BaSb2O(BO3)2 (#176) by r2SCAN+rVV10 → crystal density 5.19 g/cm^3, decomposition energy (negative if stable) 80 meV/atom, atomization energy per atom 5.62 eV atom⁻¹
LaTiBi3 (#57) by r2SCAN+rVV10 → crystal density 9.40 g/cm^3, decomposition energy (negative if stable) 1 meV/atom, atomization energy per atom 4.02 eV atom⁻¹, density of states at the Fermi energy 0.44 per eV per atom
rock-salt magnesium telluride, (311) face by r2SCAN+rVV10 → surface energy per unit area 0.6 J/m^2
Ti4O (Pmmm) by DFT-r2SCAN → formation energy -1.2 eV atom⁻¹
Ba2LuAuO4 (#123), (110) face by DFT-r2SCAN → ionization energy 4.7 eV
Mo3PdPtN (P213) by DFT-r2SCAN → net magnetic moment μ 0.0 μB/atom
NiCu3 (Pm-3m), (111) surface, no spin by DFT-r2SCAN → surface energy per unit area 1.7 J/m^2
cubic aluminium antimonide, (100) face by DFT-r2SCAN → surface energy per unit area 0.9 J/m^2
ordered In0.25Ga0.75N5O14 (#82), (100) face by r2SCAN+rVV10 → surface energy per unit area 0.2 J/m^2
Ca2CdAs2 (#36) by an optimally tuned hybrid with spin-orbit coupling → calculated energy gap 1.7 eV [measured: band gap 1.0 eV (UV/vis absorption)]
KSbO3-type Bi3Ru3O11, (111) face by DFT-r2SCAN → surface energy per unit area 1.1 J/m^2
GdHgCd2 (#63), (150) face by DFT-r2SCAN → surface energy per unit area 0.9 J/m^2